First-principles data

B2NP (#25), at 1 GPa by rev-vdW-DF2 => theoretical smallest direct gap 1.509 eV
HfZr3O8 (Amm2) by rSCAN => theoretical smallest direct gap 4.747 eV
NaYF2I2 (#160) by PBE0 => theoretical smallest direct gap 2.255 eV
boron nitride (#187) by DFT (PBEsol) => theoretical smallest direct gap 4.348 eV [experiment: BN (hexagonal (h-BN), P63/mmc): smallest direct gap 6.4 eV (film, 300 K, photocurrent spectroscopy)]
Hf3SiO8 (#71) by DFT (PBEsol) => theoretical smallest direct gap 2.683 eV
TaNb2VO10 (Pm), -1.2% uniaxial strain along [010] by HSE06 hybrid DFT => theoretical smallest direct gap 3.166 eV
zinc-blende CdS (F-43m) by DFT (PBE) => theoretical smallest direct gap 1.033 eV [experiment: band gap 2.42 eV (sphalerite, 298 K)]
InGaSeTe (#69), +2.25% biaxial strain in the (001) plane, other dimensions held by r²SCAN+rVV10 (remark: doubtful: the gap is so narrow that the bands may be crossed or inverted) => theoretical smallest direct gap 0.090 eV
CsTlP2S6 (#44) by DFT (PBEsol) => theoretical smallest direct gap 1.654 eV
Sc2TiGeO7 (Cmc21) by HSEsol => theoretical smallest direct gap 4.888 eV
CsTlBr3 (#225) by r2SCAN meta-GGA => theoretical smallest direct gap 1.205 eV
Ge2BiSbTe5 (#156) by r2SCAN meta-GGA => theoretical smallest direct gap 0.397 eV